Computed values

Task: estimate the SevenNet-0+D3(BJ) (machine-learned potential) result for ZrSb2O6F2 (P-3m1) (remark: without LO-TO splitting).
Answer: highest zone-center phonon frequency 893 cm⁻¹

Task: estimate the PET-OMAD-S (machine-learned potential) result for cesium scandium chloride (Cs2ScCl5) (P4/mmm) (remark: without LO-TO splitting).
Answer: highest zone-center phonon frequency 312 cm⁻¹

Q: What does rVV10 give for CH3F2NOS (P-1) (under an applied pressure of 1 GPa) (remark: without LO-TO splitting)?
A: The highest zone-center phonon frequency is 3080 cm⁻¹.

Task: estimate the PET-OMat-S (machine-learned potential) result for aluminum palladium telluride (AlPd6Te) (P4/mmm) (remark: without LO-TO splitting).
Answer: highest zone-center phonon frequency 223 cm⁻¹

Q: What does PET-MAD-S 1.6+D3(BJ) (machine-learned potential) give for C10H10Cl6IN2P (C2/m) (remark: without LO-TO splitting)?
A: The highest zone-center phonon frequency is 3211 cm⁻¹.

Q: What does SevenNet-0 (machine-learned potential) give for intermetallic Hf4FeCu3 (P4/mmm) (remark: without LO-TO splitting)?
A: The highest zone-center phonon frequency is 154 cm⁻¹.

Q: What does MACE-MPA-0 (machine-learned potential) give for intermetallic Sr2In6Pb (P-3m1) (remark: without LO-TO splitting)?
A: The highest zone-center phonon frequency is 111 cm⁻¹.

Task: estimate the SevenNet-0 (machine-learned potential) result for MgLa2SiS6 (R-3) (remark: without LO-TO splitting).
Answer: highest zone-center phonon frequency 379 cm⁻¹

Task: estimate the r2SCAN result for uranium rhenium boride (UReB3) (P63/mmc) ((0001) biaxial strain, ε = +3.6%) (remark: without LO-TO splitting).
Answer: highest zone-center phonon frequency 857 cm⁻¹

Task: estimate the HSE06 result for uranium trisilicide (Pm-3m) (under biaxial strain of +1.5% in the (001) plane, other dimensions fixed) (remark: without LO-TO splitting).
Answer: highest zone-center phonon frequency 305 cm⁻¹

Task: estimate the SevenNet-l3i5 (machine-learned potential) result for barium lead indium oxide (BaPbIn4O8) (Pm) (remark: without LO-TO splitting).
Answer: highest zone-center phonon frequency 622 cm⁻¹

Q: What does r2SCAN give for Hg2Mg4SeTe5 (P3m1) (remark: without LO-TO splitting)?
A: The highest zone-center phonon frequency is 300 cm⁻¹.

Q: What does MACE-MPA-0 (machine-learned potential) give for layered lithium chromium oxide (uniaxial strain ε = -0.8% along [0001]) (remark: not the ground state; without LO-TO splitting)?
A: The highest zone-center phonon frequency is 514 cm⁻¹.
Experiment gives unstrained LiCrO2 (R-3m) a highest zone-centre phonon of 589 cm⁻¹ (powder, Raman scattering at ambient conditions).

Q: What does MEAM (force field) give for Mn2Fe5Co3 (P2/m) (remark: without LO-TO splitting)?
A: The highest zone-center phonon frequency is 374 cm⁻¹.

Q: What does r2SCAN+D3(BJ) give for C8H10ClN3O (P-1) (under an applied pressure of 1 GPa) (remark: without LO-TO splitting)?
A: The highest zone-center phonon frequency is 3588 cm⁻¹.

Task: estimate the SevenNet-0+D3(BJ) (machine-learned potential) result for thiophosphoryl fluoride (Pmn21) (remark: doubtful: it relaxed to a cell whose proportions differ from the given one's by over 8%; without LO-TO splitting).
Answer: highest zone-center phonon frequency 891 cm⁻¹

Q: What does PBEsol give for CsRbNaYCl6 (F-43m) (-2.4% biaxial strain in the (001) plane, other dimensions held) (remark: without LO-TO splitting)?
A: The highest zone-center phonon frequency is 308 cm⁻¹.

Q: What does PBEsol give for titanium vanadium germanide (TiVGe2) (Pmm2) (remark: without LO-TO splitting)?
A: The highest zone-center phonon frequency is 347 cm⁻¹.

Q: What does HSE06 give for intermetallic LaIr2Zn2 (I4/mmm) (remark: without LO-TO splitting)?
A: The highest zone-center phonon frequency is 241 cm⁻¹.

Task: estimate the PET-OMat-S (machine-learned potential) result for intermetallic Ta3W2Nb3 (Imm2) (remark: without LO-TO splitting).
Answer: highest zone-center phonon frequency 217 cm⁻¹

Task: estimate the PET-MAD-S 1.6 (machine-learned potential) result for magnesium scandium nitride (Mg2Sc6N) (Fm-3m) (remark: without LO-TO splitting).
Answer: highest zone-center phonon frequency 464 cm⁻¹

Task: estimate the PET-OMat-S+D3(BJ) (machine-learned potential) result for C8H6Se2 (P21/c) (at 1.5 GPa) (remark: without LO-TO splitting).
Answer: highest zone-center phonon frequency 3180 cm⁻¹

Task: estimate the MACE-MPA-0 (machine-learned potential) result for Cr2InC (R3m) (remark: without LO-TO splitting).
Answer: highest zone-center phonon frequency 417 cm⁻¹

Task: estimate the PBEsol result for intermetallic Cu4PdSn (C2) (remark: without LO-TO splitting).
Answer: highest zone-center phonon frequency 237 cm⁻¹